Simulation summary

Q: What does LDA give for rhombohedral titanium(III) fluoride?
A: The spin moment of Ti is 0.50 μB.

Task: estimate the optB86b-vdW result for Li3Al2 in R-3m, no. 166.
Answer: volume 16.1 Å³ per atom

Task: estimate the vdW-DF-cx result for GaF3 in R-3c.
Answer: volume 11.6 Å³ per atom
Experiment gives it a volume of 11.77 Å³/atom (293 K, diffraction).

Q: What does HSE06 give for Co3S4 in Fd-3m?
A: The formation energy is -0.62 eV per atom.
Experimentally, Co3S4 (Fd-3m) has a formation enthalpy of -347.5 kJ/mol (linnaeite, 298 K).

Q: What does r2SCAN give for SnP2S6 in R3, no. 146?
A: The cohesive energy is 3.45 eV per atom.

Q: What does revPBE give for thallium bismuth disulfide in R-3m, no. 166?
A: The volume is 28.9 Å³ per atom.
As measured, it has a volume of 26.59 Å³/atom (295 K, diffraction).

Q: What does vdW-DF2 give for In in I4/mmm?
A: The elastic constant C33 is 19.6 GPa, the elastic constant C44 is 1.2 GPa and the elastic constant C66 is 1.9 GPa.
In the lab, it shows a C33 of 44.9 GPa (tetragonal, single crystal), a C44 of 6.51 GPa (single crystal, 300 K) and a C66 of 12 GPa (tetragonal, In type).

Task: estimate the RPBE result for scheelite gadolinium lithium fluoride.
Answer: spin moment of Gd 6.84 μB